DFT results

PET-OMAD-S (machine-learned potential) predicts that NaSrHg2 (Fm-3m) (remark: without LO-TO splitting) has a highest zone-center phonon frequency of 148 cm-1.

GGA-PBEsol gives CeO2 (I41/amd) (remark: without LO-TO splitting) a highest zone-center phonon frequency of 474 cm-1. In the lab, CeO2 (cubic fluorite, Fm-3m) shows a highest zone-centre phonon of 464 cm⁻¹ (ceramic, 300 K, Raman scattering).

GFN1-xTB (tight binding) predicts that Ga3Al3P4As2 (Pmm2) (remark: without LO-TO splitting) has a highest zone-center phonon frequency of 402 cm-1.

PET-OMAD-S (machine-learned potential) predicts that YAlN2 (R-3m) (remark: without LO-TO splitting) has a highest zone-center phonon frequency of 639 cm-1.